{"formula": "P2O5", "sg": "P321", "xc": "r²SCAN+rVV10", "K_0 [GPa]": 42, "measured": "P2O5 (amorphous): bulk modulus 25.3 GPa"}
{"formula": "LiNi₃AlO₅", "sg": "C2/m", "xc": "r²SCAN+U", "cell volume per atom [Å^3/atom]": 8.7}
{"formula": "FeN", "sg": "Pm3̄m", "xc": "r²SCAN", "enthalpy of formation [eV per atom]": 0.33}
{"formula": "Na₄HgAs₂", "sg": "R3̄m", "xc": "r²SCAN+rVV10", "enthalpy of formation [eV per atom]": -0.49}
{"formula": "LaHCl2", "sg": "P63/mmc", "xc": "DD-r²SCANH with spin-orbit coupling", "calculated electronic band gap [eV]": 7.28}
{"formula": "RbHfOF₃", "sg": "P3̄m1", "xc": "HSE06", "calculated electronic band gap [eV]": 6.82}
{"formula": "CuTaS₃", "sg": "Pnma", "case": "spin-restricted", "xc": "r²SCAN", "calculated smallest direct band-gap energy E_g,dir [eV]": 0.63, "measured": "CuTaS3 (Pnma): optical gap 1.0 eV (roughly, at an unstated temperature, by diffuse reflectance, on a powder)"}
{"formula": "CuNb₃Se₆", "sg": "P6₃22", "xc": "r²SCAN+rVV10", "D_calc [g/cm³]": 6.77, "E_compound − E_competing phases [meV atom⁻¹]": 12, "cohesive energy per atom [eV per atom]": 4.97, "DOS(E_F) [per eV per atom]": 0.66}
{"formula": "AuRhO2", "sg": "R-3m", "xc": "HSE06", "calculated electronic band gap [eV]": 1.67}
{"formula": "Rb₂SbBrCl₄", "sg": "P1", "xc": "DD-RSH-CAM with spin-orbit coupling", "calculated lowest direct band-to-band transition energy minus band gap in DD-RSH-CAM [eV]": 0.13}
{"formula": "LaB₂C₂", "sg": "P4/mbm", "xc": "r²SCAN", "cell volume per atom [Å^3/atom]": 11.6, "measured": "volume 11.55 Å³/atom (diffraction)"}
{"formula": "FeAl2O4", "sg": "Fd-3m", "xc": "GGA-PBE", "D_calc [g/cm³]": 4.17, "E_compound − E_competing phases [meV atom⁻¹]": 71, "cohesive energy per atom [eV per atom]": 5.84, "DOS(E_F) [per eV per atom]": 1.19, "measured": "density 4.28 g/cm³ (spinel, 298 K, X-ray)"}